When the (010) surface plane of orthorhombic TaNbAsP [#44] (t_film = 6.8 Å) is calculated with PET-MAD-S 1.6 (machine-learned potential), the surface energy is 2.54 J/m².

When SrCaTiSnO6 [Pmmm] is calculated with MACE-MPA-0 (machine-learned potential), the formation energy is -2.76 eV/atom.

When a sheet of In3Al2GaSe6 is calculated with PET-MAD-S 1.6 (machine-learned potential), the formation energy is -0.69 eV/atom.

When a film, in (100) orientation, of AgCuAl (film thickness ~8 Å) is calculated with r2SCAN meta-GGA, the theoretical electronic band gap is 0.00 eV.

When P substituting for S in Pb3S2Se [I4/mmm] (1 in 10) is calculated with DFT (PBEsol), the lattice parameter along the a axis is 4.219 Å, the unit cell dimension c is 17.83 Å, the average nearest-neighbor distance at the 6-coordinate dopant site is 2.894 Å and the volume change per atom is -0.696 %.

When trigonal Si4GeC3 [#156] is calculated with rev-vdW-DF2, the theoretical electronic band gap is 0.00 eV.

Experiment gives LiFeAs (P4/nmm) a = 3.77, c = 6.319 Å (single crystal, 90 K, single-crystal X-ray diffraction). We ran DFT (PBEsol) on tetragonal lithium iron arsenide (LiFeAs) [#129] (remark: doubtful) and found that its lattice parameter along the a axis is 3.735 Å and its unit cell dimension c is 6.056 Å.

When trigonal Sn3SSe2 [#164] is calculated with DFT (PBEsol), the lattice parameter along the a axis is 4.154 Å and the unit cell dimension c is 10.16 Å.